{"compound": "Li3GeTeSe2", "space_group": "#14", "method": "HSE06", "theoretical Eg [eV]": 2.00}
{"compound": "Ca2HfSiO6", "space_group": "P21/c", "method": "HSE06", "theoretical Eg [eV]": 6.65}
{"compound": "Ba4SrAu2O8", "space_group": "#139", "method": "HSE06", "theoretical Eg [eV]": 2.79}
{"compound": "MoAlSi", "space_group": "#107", "method": "r2SCAN", "theoretical Eg [eV]": 0.00}
{"compound": "calcium polonide", "space_group": "#225", "method": "DD-RSH-CAM with spin-orbit coupling", "theoretical Eg [eV]": 1.62}
{"compound": "Cu2WMoO8", "space_group": "C2/m", "method": "HSE06", "theoretical Eg [eV]": 3.37}
{"compound": "Hf3N4", "space_group": "C2/m", "method": "HSE06", "theoretical Eg [eV]": 1.87, "measured": "Hf3N4 (I-43d): band gap = 2.05 eV (soft X-ray absorption and emission spectroscopy)"}
{"compound": "Li4Pt21Cu14", "space_group": "C2/m", "method": "r2SCAN", "theoretical Eg [eV]": 0.00}
{"compound": "Lu5Y6CuO18", "space_group": "#8", "method": "HSE06", "theoretical Eg [eV]": 2.09}
{"compound": "MgSnO2(OH)2", "space_group": "#14", "method": "r2SCAN+rVV10", "theoretical Eg [eV]": 3.64}
{"compound": "AgCu3Al4O8", "space_group": "#166", "method": "HSE06", "theoretical Eg [eV]": 3.26}
{"compound": "olivine-type calcium orthogermanate", "method": "HSE06", "theoretical Eg [eV]": 5.44}
{"compound": "Cs20BiAs3S16F8", "space_group": "#1", "method": "HSEsol", "theoretical Eg [eV]": 2.48}
{"compound": "Mg5TeSe2S2", "space_group": "#119", "method": "r2SCAN+rVV10", "theoretical Eg [eV]": 2.24}
{"compound": "PdAl16Ti7O40", "space_group": "#25", "method": "HSE06", "theoretical Eg [eV]": 3.13}
{"compound": "SrTa4O11", "space_group": "#182", "method": "HSE06", "theoretical Eg [eV]": 5.12}
{"compound": "Ca7SnTe8F48", "space_group": "R3m", "method": "r2SCAN0", "theoretical Eg [eV]": 5.85}
{"compound": "K2TiO2(O2)", "space_group": "#20", "method": "HSE06", "theoretical Eg [eV]": 4.50}
{"compound": "silicon carbide", "space_group": "#62", "method": "GW (G0W0 from r2SCAN)", "theoretical Eg [eV]": 3.67, "measured": "SiC (4H, P63mc): band gap = 3.23 eV (indirect)"}
{"compound": "Li2AgGaSiS5", "space_group": "P21", "method": "HSE06", "theoretical Eg [eV]": 3.60}
{"compound": "GaSiAsSe", "space_group": "P-6m2", "method": "HSE06+D3", "theoretical Eg [eV]": 1.02}
{"compound": "Rb4La4Ta6ReSbO28", "space_group": "#1", "method": "r2SCANh", "theoretical Eg [eV]": 1.72}
{"compound": "Rb13NaMgGe16", "space_group": "#14", "method": "HSEsol", "theoretical Eg [eV]": 1.98}
{"compound": "LiYCo12Ni8AlB6", "space_group": "#216", "method": "r2SCAN", "theoretical Eg [eV]": 0.00}
{"compound": "TlLa8Ga3N12", "space_group": "#2", "method": "HSE06", "theoretical Eg [eV]": 2.67}
{"compound": "Zn6In5GaAs6Te6", "space_group": "#25", "method": "HSE06", "theoretical Eg [eV]": 1.24}
{"compound": "Mg8MoCd7GaSn15As32", "space_group": "#1", "method": "HSE06", "theoretical Eg [eV]": 0.64}
{"compound": "Dy(CN2)F", "space_group": "#63", "method": "HSE06", "remark": "4f levels left out", "theoretical Eg [eV]": 4.08}
{"compound": "NaY6Zr2N9", "space_group": "#187", "method": "HSE06", "theoretical Eg [eV]": 1.44}
{"compound": "Pb6S5", "space_group": "#12", "method": "r2SCAN+rVV10", "theoretical Eg [eV]": 0.00}
{"compound": "WSi2N4", "space_group": "#160", "method": "HSE06", "theoretical Eg [eV]": 2.61}
{"compound": "Y6Mg22Zr", "space_group": "#160", "method": "r2SCAN", "theoretical Eg [eV]": 0.00}